Calculated properties

1. orthorhombic Li₃LaAs₂ [Pmn2₁]: DFT-r2SCAN formation energy from the elements -1.10 eV/atom
2. hexagonal Sr₃SnO [P6₃/mmc]: r2SCAN+rVV10 formation energy from the elements -1.73 eV/atom
3. orthorhombic Sr₄ZrTi₃O₁₂ [Pmmm]: r2SCANh formation energy from the elements -3.49 eV/atom
4. BiAsO3 [P21/m]: r2SCAN+rVV10 formation energy from the elements -1.36 eV/atom
5. hexagonal ScHfFe₃Al [P6₃mc]: DFT-r2SCAN formation energy from the elements -0.30 eV/atom
6. tetragonal CuBF₄ [I4̄]: DFT-r2SCAN formation energy from the elements -2.37 eV/atom
7. orthorhombic Y₇Pd₂Au [Cmc2₁]: BEEF-vdW formation energy from the elements -0.53 eV/atom
8. monoclinic Zr₄N₅ [C2/m], no spin: DFT-r2SCAN formation energy from the elements -1.74 eV/atom
9. tetragonal CrGeSbO₆ [P4₂nm]: r2SCAN+U formation energy from the elements -1.97 eV/atom
10. trigonal Ni₂In₃ [P3̄m1]: DFT-r2SCAN formation energy from the elements -0.22 eV/atom [observed: formation enthalpy = -104 kJ/mol, or -0.215 eV per atom (at 298 K)]
11. cubic CsNaO [P2₁3]: DFT-PBEsol formation energy from the elements -1.11 eV/atom
12. monoclinic Mn₃Pd₆Bi [C2/m]: DFT-r2SCAN formation energy from the elements -0.40 eV/atom